| crystal | space group | case | functional | result | measured |
|---|---|---|---|---|---|
| Pb2SSe | P4/mmm | - | r²SCAN | enthalpy of formation -0.67 eV atom⁻¹ | - |
| AlIn$_{2}$N$_{2}$P | Imm2 | - | HSE06 | calculated E$_{gap}$ 0.79 eV | - |
| Co$_{3}$Si | P6$_{3}$/mmc | ε_[1$\bar{1}$00] = +1.5%, uniaxial | r2SCAN+rVV10 | atomic volume 10.1 A^3/atom | - |
| wurtzite HgTe | P63mc | - | PBEsol | G$_{Hill}$ 13.64 GPa; VRH Young's modulus 36.87 GPa; elastic modulus C$_{11}$ 60.83 GPa; elastic modulus C$_{12}$ 35.61 GPa; elastic modulus C$_{13}$ 27.01 GPa; elastic modulus C$_{33}$ 72.63 GPa | HgTe (F-43m): shear modulus 14.7 GPa, Young's modulus 39.4 GPa (290 K, Hill average from single-crystal stiffnesses) |
| BiTaSe$_{4}$ | Pnna | - | PBEsol | reflectance (589 nm) 53.22 %; 589 nm refractive index 3.455; extinction coefficient at 589 nm 3.113; 193 nm refractive index 1.472; extinction coefficient at 193 nm 1.637 | - |
| FeMnAl$_{2}$ | P4/mmm | - | LDA | density of states within about 0.2 eV of the Fermi energy 0.862 states/eV per atom; Fermi velocity averaged over the Fermi surface 2.629 10⁵ m/s; spin polarization P close to the Fermi level -49.24 %; largest local magnetic moment (spin contribution) 2.012 μB | - |
| SrZn$_{3}$Ga | I4mm | - | r²SCAN | calculated E$_{gap}$ 0.00 eV | - |
| ZrScFe$_{7}$ | Cm | - | r²SCAN | enthalpy of formation -0.11 eV atom⁻¹ | - |